Simulation summary

Within optB86b-vdW, Ti2Ag (Cmcm) is found to have a calculated bandgap energy of 0.00 eV.

IrSbP (P21/c) (+1.6% biaxial strain in the (001) plane, other dimensions held) was studied in TASK, where its calculated bandgap energy equals 1.22 eV.

Within OFR2, Cu4Ge2Se3S3 (Pmm2) (Pmm2 order with 56% unlike pairs) is found to have a calculated bandgap energy of 0.00 eV.

Within GW (G0W0@PBE), HfGeO4 (I-4m2) is found to have a calculated bandgap energy of 4.97 eV.

Within HISS, Rh6PdCu (C2/m) (+1.5% biaxial strain in the (001) plane, other dimensions held) is found to have a calculated bandgap energy of 0.00 eV.

Ni3Se4 (C2/m) (with the lattice vectors of Pd3Se4) was studied in HSE12s, where its calculated bandgap energy equals 0.00 eV. Experiment gives unstrained Ni3Se4 (C2/m) a band gap of 0 eV (metallic, no gap).

21R-SiC (8 GPa) was studied in HSE, where its calculated bandgap energy equals 2.76 eV. In experiments on SiC (21R, R3m) at ambient pressure, the band gap is 2.86 eV (4.2 K, indirect, exciton gap (exciton binding energy not added)).

Within GGA-PBEsol, MgCu2GeSe4 (I-4) is found to have a calculated bandgap energy of 0.15 eV.